Computed values

GGA-PBEsol run on CuAsS2 [Pnma, orthorhombic] finished: volume = 18 Å³ per atom
r²SCAN run on monoclinic BaCO3, pressure: 12 GPa finished: volume = 12 Å³ per atom [measured: BaCO3 (Pnma) at ambient pressure: volume = 15.19 Å³/atom (diffraction)]
GGA-PBEsol run on ordered Hg0.75Cd0.25Se0.5Te0.5 [Pmm2, orthorhombic] finished: volume = 31 Å³ per atom
HSE run on CuNO3 [R-3c, rhombohedral] finished: volume = 11 Å³ per atom
GAM run on CdBr3 [C2] finished: volume = 38 Å³ per atom
r2SCAN-L run on Rb4NaH5 [R-3m] finished: volume = 23 Å³ per atom
HSE run on Sc2CO [R-3m, rhombohedral] finished: volume = 13 Å³ per atom
Tersoff (force field) run on SiO2 [C2], -1.5% uniaxial strain along [100] finished: volume = 19 Å³ per atom [measured: unstrained SiO2 (P3221): volume = 12.56 Å³/atom (diffraction)]